Simulation summary

At the r²SCANh level, rhombohedral Ni4O8Sr (space group R-3m) shows a calculated band gap of 1.19 eV. According to DFT-HSE06, trigonal H8Mg5O9 (space group P-3m1) has a calculated band gap of 5.83 eV. At the DFT-r2SCAN level, tetragonal Mn11Pd21 (space group P4/mmm) shows a calculated band gap of 0.00 eV. According to G0W0 with spin-orbit coupling, orthorhombic KNbO6W (space group Ima2) has a calculated band gap of 4.81 eV. At the DFT-PBEsol level, tetragonal Al8CaMn4 (space group I4/mmm) shows a calculated band gap of 0.00 eV. At the DFT-r2SCAN level, orthorhombic BaCuO7Te2 (space group Ama2) shows a calculated band gap of 1.68 eV. According to G0W0 with spin-orbit coupling, rhombohedral perovskite AlBiO3 has a calculated band gap of 3.90 eV. At the r²SCAN+rVV10 level, LiSnCl3 (space group R3c) shows a calculated band gap of 3.99 eV. At the DFT-HSE06 level, monoclinic Ba2Bi2O5 (space group P2_1/c) shows a calculated band gap of 2.93 eV. According to DFT-HSE06, BaSrMgWO6 (space group F-43m) has a calculated band gap of 4.33 eV. At the DFT-HSE06 level, orthorhombic Ga2GeO5 (space group Pnnm) shows a calculated band gap of 4.50 eV. According to DFT-HSE06, tetragonal BeP4Si2Zn (space group I-42m) has a calculated band gap of 1.55 eV. At the DFT-HSE06 level, monoclinic Ag2Ga2S3Te (space group C2) shows a calculated band gap of 1.97 eV. At the DFT-HSE06 level, orthorhombic lithium magnesium germanate (space group Pmn2_1) shows a calculated band gap of 5.85 eV. In experiments on Li2MgGeO4 (Pmn21), the band gap is 5.47 eV (orthorhombic Pmn2_1, powder, 300 K, diffuse reflectance spectroscopy). According to DFT-r2SCAN, monoclinic GaGe2Na5 (space group P2_1/m) has a calculated band gap of 0.45 eV. At the DFT-HSE06 level, MgCdZn2Se4 (space group I-42m) shows a calculated band gap of 2.38 eV. At the DFT-r2SCAN level, CeCoSi3 (space group I4mm) shows a calculated band gap of 0.00 eV. Measurements on it find a band gap of 0 eV (BaNiSn3 type, a metal, no gap). According to HSE06+D3, tetragonal ordered ZnTe0.5S0.5 (space group P-4m2) has a calculated band gap of 1.95 eV. As measured, ZnTe0.5S0.5 (alloy) has a band gap of 2.36 eV. At the DFT-r2SCAN level, orthorhombic B3KO9Sr4 (space group Ama2) shows a calculated band gap of 4.97 eV. Experimentally, it has an optical gap of 3.91 eV (powder, 298 K, diffuse reflectance). At the DFT-r2SCAN level, rhombohedral Ge5Mn12 (space group R32) shows a calculated band gap of 0.00 eV. According to G0W0 with spin-orbit coupling, orthorhombic AgGaSeTe (space group I2_12_12_1) has a calculated band gap of 1.23 eV. At the DFT-HSE06 level, tetragonal Ba2Br2FH (space group P4/nmm) shows a calculated band gap of 4.62 eV. According to DFT-HSE06, Zn3MnCr8Se16 (space group R3m) has a calculated band gap of 1.26 eV. At the DFT-HSE06 level, monoclinic Er3PrS6 (space group P2_1/m) (remark: 4f levels left out) shows a calculated band gap of 1.78 eV. At the DFT-r2SCAN level, SrCa4O5 (space group C2/m) shows a calculated band gap of 4.08 eV. According to r²SCAN+rVV10, B3 beryllium telluride has a calculated band gap of 2.29 eV. Measurements on it find a band gap of 2.8 eV (indirect). At the DFT-HSE06 level, Ge4SiS6 (space group Cc) shows a calculated band gap of 2.18 eV. At the DFT-HSE06 level, monoclinic MoO7Te2 (space group P2_1/c) shows a calculated band gap of 4.04 eV. According to DFT-HSE06, cubic IrSbTe (space group P2_13) has a calculated band gap of 1.24 eV. According to DFT-HSE06, orthorhombic Cl3LiPb (space group Pnma) has a calculated band gap of 4.73 eV. At the DFT-HSE06 level, rhombohedral Ca2IN (space group R-3m) shows a calculated band gap of 3.34 eV. According to GW (G₀W₀@HSE06), orthorhombic C3Ca3Cl2 (space group Cmcm) has a calculated band gap of 2.91 eV.